Computed values

compound	space group	system	theory	remark	volume [Å³ per atom]	experiment
wurtzite cadmium selenide	P63mc, No. 186	-2.25% uniaxial strain parallel to [11-20]	WC	-	28.5	unstrained CdSe (P63mc): volume = 28.05 Å³/atom (diffraction)
quartz (silica)	P3221, No. 154	-	rigid-ion Morse (force field)	-	12.7	volume = 12.55 Å³/atom (diffraction)
ordered Ge0.25Si0.75	P3m1, No. 156	biaxially strained by +2.4% in the (0001) plane	Tersoff (force field)	-	21.4	-
YZnAsO	R-3m, No. 166	-	DFT-PBEsol	-	17.0	-
Ba2HgS2Br2	C2/m, No. 12	-	DFT-HSE06	-	39.5	-
TaWMo4	Cmmm, No. 65	-	DFT-r2SCAN	-	16.0	-
HfSnPtSe6	R3	+2.4% biaxial strain in the (0001) plane	r2SCAN+D3(BJ)	-	25.4	-
GaPSiTe	P3m1	-	r2SCAN+rVV10	-	25.0	-
Zr2WAu	Fm-3m, No. 225	-	HSE12s	-	19.0	-
Ba2Pd2Si3Ge3	C2, No. 5	-	vdW-DF2	-	23.6	-
Sc4Cu4O4SSe3	P4mm, No. 99	-	PET-OMAD-S (machine-learned potential)	-	14.1	-
InGaSeTe	P3m1	-1% biaxial strain in the (0001) plane	HSE06+D3	-	30.1	-
palladium tetrafluoride	Fdd2, No. 43	-	DFT-HSE06	doubtful	13.1	volume = 12.57 Å³/atom (diffraction)
MgAs2	I4122	at 1 GPa	DFT-PBEsol	-	23.1	-
MgTiIrZn	F-43m	-	rVV10	-	15.6	-
BaBiO2Cl	I4mm	-	DFT-r2SCAN	-	21.8	-